First-principles data

## rhombohedral Al2 B1 Ga1 P4 (R3m)
r²SCAN+SOC results
theoretical E_g (direct): 1.192 eV

## cubic Bi1 La1 Ni1 (F4̄3m)
HISS+SOC results
theoretical E_g (direct): 0.987 eV
direction-averaged hole mass m_h (harmonic mean): 0.180 mₑ
Voigt–Reuss–Hill shear modulus: 41.75 GPa
Hill Young's modulus E_H: 106.5 GPa
elastic stiffness c11: 174.0 GPa
elastic stiffness c12: 31.26 GPa

## orthorhombic aluminum tetraoxycarbide (Al₄CO₄) (Cmc2₁), uniaxial strain ε = +2% along [010]
LMBJ results
theoretical E_g (direct): 5.808 eV

## trigonal ordered ZnS₀.₅Te₀.₅ (P3m1), uniaxial strain ε = +1% along [112̄0]
GW (G₀W₀@HSE06) results
theoretical E_g (direct): 1.717 eV

## rhombohedral ordered CoPSe₀.₂₅S₀.₇₅ (R3)
DSH results
theoretical E_g (direct): 2.503 eV

## PbGa2S2Se2 (Cccm)
DFT (PBEsol) results
theoretical E_g (direct): 2.153 eV

## corundum-type In2O3 (R-3c)
DD-RSH-CAM+SOC results
theoretical E_g (direct): 3.796 eV
lab value: In2O3 (cubic bixbyite, Ia-3): band gap 2.7 eV (single crystal, photoemission)

## hexagonal As1 Ba1 Cu1 (P6̄m2)
HSE06 hybrid DFT results
theoretical E_g (direct): 1.321 eV
Voigt–Reuss–Hill shear modulus: 36.61 GPa
Hill Young's modulus E_H: 89.47 GPa
elastic stiffness c11: 116.8 GPa
elastic stiffness c12: 32.31 GPa
elastic stiffness c13: 21.75 GPa

## Al2TeS4 (C2/m)
r²SCAN+D3(BJ) results
theoretical E_g (direct): 2.053 eV

## tetragonal ordered Mg₀.₅Hg₀.₅Se (P4̄m2), +2.4% equibiaxial strain in (001)
HSE06 hybrid DFT results
theoretical E_g (direct): 1.481 eV
strain energy E_s: 4.824 meV per atom
average of the two in-plane principal stresses (tension taken as positive): 1.075 GPa

## tetragonal Ge1 Li2 S4 Zn1 (I4̄2m), constrained to the Li₂ZnGeSe₄ lattice
TASK results
theoretical E_g (direct): 2.884 eV
lab value: unstrained Ge1 Li2 S4 Zn1 (β, monoclinic, Pc): band gap 3.49 eV

## cubic barium aluminum niobate (Ba₂AlNbO₆) (Fm3̄m), under 3 GPa
HISS+SOC results
theoretical E_g (direct): 5.217 eV

## CsNaPH (P3m1)
DD-r²SCANH results
theoretical E_g (direct): 2.801 eV

## cubic Cl3 Mg3 P1 (Pm3̄m)
r2SCAN meta-GGA results
theoretical E_g (direct): 2.962 eV

## zinc-blende BeSe (F-43m), +1.2% biaxial strain in the (111) plane
AM05 results
theoretical E_g (direct): 4.105 eV
lab value: unstrained BeSe (zincblende, F-43m): smallest direct gap 5.5 eV (direct gap at zone centre)

## rhombohedral platinum diselenide (PtSe₂) (R3̄m), under 0.5 GPa
HSE06+D3(BJ) results
theoretical E_g (direct): 1.190 eV

## tetragonal Be1 Cu2 Sn1 Te4 (I4̄), uniaxial strain ε = -0.8% along [100]
r²SCAN+SOC results
remark: doubtful: the gap is so narrow that the bands may be crossed or inverted
theoretical E_g (direct): 0.274 eV

## rhombohedral Ga1 Se3 Y1 (R3m)
HLE16 results
theoretical E_g (direct): 0.700 eV

## ScGaN2 (Amm2), on the lattice of ScInN2
HSE06 hybrid DFT results
theoretical E_g (direct): 1.127 eV

## cubic lead metasilicate (PbSiO₃) (Pm3̄m), ε_biax = -4.5% in the (001) plane, all other strains zero
DFT-LDA results
theoretical E_g (direct): 2.683 eV

## cubic Cd3 Cl2 Te2 (I2₁3), constrained to the Hg₃Te₂Cl₂ lattice
HSE06 hybrid DFT results
theoretical E_g (direct): 2.404 eV

## monoclinic Hf1 O6 Pt1 Sr2 (C2/m), +3% equibiaxial strain in (001)
HSE06 hybrid DFT results
theoretical E_g (direct): 3.405 eV

## Cs2AgBr (P4/mmm)
GW (G₀W₀@r²SCAN) results
theoretical E_g (direct): 2.952 eV

## monoclinic yttrium niobate (YNbO₄) (P2₁/c)
RS-DDH results
theoretical E_g (direct): 3.954 eV
lab value: YNbO4 (monoclinic fergusonite, C2/c): band gap 4.55 eV (powder, UV-vis diffuse reflectance)